* Al<sub>3</sub>Hf<sub>2</sub>(100) slab (space group Fdd2, orthorhombic), 7.1 Å thick: LDA vacuum work function 3.85 eV
* PtSTe (space group P63mc), sheet, 3 layers: LDA DOS within ~0.2 eV of E<sub>F</sub> 0.599 states/eV per atom
* Se<sub>4</sub>Tl<sub>3</sub>V (space group I-43m, cubic), selenium-site arsenic (As<sub>Se</sub>), x_As = 6.25%: GGA-PBEsol net spin magnetic moment per cell 1.002 Bohr magnetons, highest spin magnetic moment among all atomic sites 0.170 Bohr magnetons
* Au<sub>2</sub>GeK<sub>2</sub>Se<sub>4</sub>(001) slab (space group Fddd, orthorhombic), 11.8 Å thick: GGA-PBE surface energy 0.13 J m⁻²
* rock-salt NSc(001) slab (space group Fm-3m, cubic), 6.8 Å thick: r2SCAN+D3(BJ)-ATM valence band maximum below the vacuum level 3.61 eV
* beta-Ga<sub>2</sub>O<sub>3</sub>(100) slab, 12.1 Å thick: r²SCAN CBM depth below vacuum 4.80 eV; vs measured: electron affinity = 4 eV (single crystal, (100) face, photoemission spectroscopy)
* InGa2N3 (space group P63mc), neutral In vacancy, 36-atom cell: GGA-PBE net spin magnetic moment per cell 3 Bohr magnetons, highest spin magnetic moment among all atomic sites 0.491 Bohr magnetons
* GeSiSn (space group Cm, monoclinic): GGA-PBE average volume per atom 26.3 Å^3/atom
* WReS$_3$Te (space group P2$_1$/m), sheet, 3 ML: r2SCAN+rVV10 DOS within ~0.2 eV of E<sub>F</sub> 0.391 states/eV per atom
* CoNi<sub>3</sub>Si<sub>4</sub>, film, in (100) orientation,, thickness ≈ 8 Å, indices referred to the ordered cell, Sn substituted for the outermost Si: GGA-PBE vacuum work function 4.60 eV
* LaSe, film, in (110) orientation,, thickness ≈ 8 Å: r²SCAN DOS within ~0.2 eV of E<sub>F</sub> 0.568 states/eV per atom
* brucite-type H<sub>2</sub>O<sub>2</sub>Zn, ultrathin sheet, 2 monolayers: PBEsol+D3(BJ)+U valence band maximum below the vacuum level 4.05 eV
* Al<sub>4</sub>As<sub>5</sub>Ga (space group Cm, monoclinic), arsenic-site sulfur (S<sub>As</sub>) (next to 3 Al and 1 Ga), sublattice concentration 1/15: PBE+D3(BJ) (remark: doubtful: it includes the strain energy of another functional's geometry) substitution energy E<sub>sub</sub> 0.09 eV
* Heusler MnNi<sub>2</sub>Sn(110) slab, 4.3 Å thick: GGA-PBE mean nearest-neighbour distance 2.516 Å, slab thickness between the outermost nuclei 2.667 Å, min. internuclear distance 2.473 Å
* Ni2Al5 (space group R-3m): GGA-PBE DOS within ~0.4 eV of E<sub>F</sub> 0.409 states/eV per atom
* HfRhSi (space group P-62m): r²SCAN theoretical band gap 0.00 eV